1T-palladium diselenide, (0001)-oriented surface by r2SCAN -> work function 5.30 eV; vs measured: PdSe2 (puckered pentagonal layered, Pbca): work function 4.88 eV (film, 20 layers, Kelvin probe force microscopy)
Li$_{3}$Ni$_{4}$Cu intermetallic (Pmna, orthorhombic), (001)-oriented surface by r2SCAN -> work function 2.36 eV
V$_{3}$Sn intermetallic (Pm$\bar{3}$n, cubic), (100)-oriented surface by r2SCAN -> work function 4.02 eV
Ni8Rh3 (C2/m), (31-2) surface by r2SCAN -> work function 4.92 eV
ReIr$_{3}$ intermetallic (P6$_{3}$/mmc, hexagonal), (30$\bar{3}$1)-oriented surface by r2SCAN -> work function 5.34 eV
Zr3Te2 (I4/mmm), (001) surface by r²SCAN+rVV10 -> work function 4.21 eV
A15 niobium-germanium, (100)-oriented surface by r2SCAN -> work function 3.75 eV
FeBe3 (Pm-3m), (221) surface by r2SCAN -> work function 4.63 eV
hafnium tantalum carbide HfTa$_{3}$C$_{4}$ (R$\bar{3}$m, rhombohedral), (01$\bar{1}$8)-oriented surface by r2SCAN -> work function 3.42 eV
Ta$_{6}$Nb$_{5}$Rh intermetallic (Immm, orthorhombic), (100)-oriented surface by PBEsol -> work function 4.67 eV
iron cobalt boride Fe$_{2}$CoB$_{2}$ (P4/mbm, tetragonal), (301)-oriented surface by r2SCAN -> work function 4.89 eV
Ta2Mo2C3 (R-3m), (10-17) surface by r2SCAN -> work function 3.87 eV
WGeAs (C2/m, monoclinic), (001)-oriented surface by PBEsol -> work function 5.03 eV
Ho$_{2}$Mg$_{3}$Ni$_{2}$ intermetallic (Cmmm, orthorhombic), (111)-oriented surface, without spin polarization by r2SCAN -> work function 3.64 eV
scandium gold oxide Sc$_{3}$AuO (I4/mcm, tetragonal), (100)-oriented surface by r²SCAN+rVV10 -> work function 2.75 eV
Pd4Cu3Al2 (P-3m1), (10-10) surface by r2SCAN -> work function 4.60 eV
CaCuAl$_{4}$ intermetallic (Cmcm, orthorhombic), (021)-oriented surface by r²SCAN+rVV10 -> work function 3.55 eV
Zr$_{5}$Au$_{3}$ intermetallic (P4/mmm, tetragonal), (104)-oriented surface by r2SCAN -> work function 3.94 eV
Nb$_{8}$Fe intermetallic (Fmmm, orthorhombic), (010)-oriented surface by r²SCAN+rVV10 -> work function 4.08 eV
antiperovskite Er$_{3}$TlC (Pm$\bar{3}$m, cubic), (110)-oriented surface by r2SCAN -> work function 2.38 eV
Zr$_{2}$CO (C2/c, monoclinic), (100)-oriented surface by r2SCAN -> work function 3.16 eV
magnesium platinum silicide Mg$_{2}$PtSi$_{2}$ (C2/m, monoclinic), (20$\bar{1}$)-oriented surface by r2SCAN -> work function 3.48 eV
Sc4Pd2In5 (Pbam), (100) surface by r2SCAN -> work function 4.22 eV
Hf$_{3}$TaRu$_{4}$ intermetallic (P4/mmm, tetragonal), (104)-oriented surface by r2SCAN -> work function 4.48 eV